Calculations on monoclinic C₁₄H₁₀ClN₃S₂ (space group P2₁, no. 4) with r2SCAN+rVV10 yield an incompressibility of 14 GPa. With r²SCAN, we obtain for NdN (space group Fm-3m) an incompressibility of 147 GPa. As measured, NdN (Fm-3m) has a bulk modulus of 146 GPa (high-pressure powder X-ray diffraction). Calculations on monoclinic Co₂Ca₅N₆ (space group C2/c, no. 15) with r²SCAN yield an incompressibility of 97 GPa. With r²SCAN, we obtain for Mg2Zn11 (space group Pm-3) an incompressibility of 83 GPa. Calculations on orthorhombic Sn₄Pd (space group Ccce, no. 68) with r²SCAN yield an incompressibility of 64 GPa. As measured, it has a bulk modulus of 89 GPa (powder). With r²SCAN, we obtain for orthorhombic Sm₃SbO₇ (space group Cmcm, no. 63) an incompressibility of 165 GPa. With r2SCAN+rVV10, we obtain for EuGa2Te4 (space group Cccm) an incompressibility of 30 GPa. With r²SCAN, we obtain for rhombohedral Nb₃LaSr₃O₁₂ (space group R3, no. 146) an incompressibility of 128 GPa.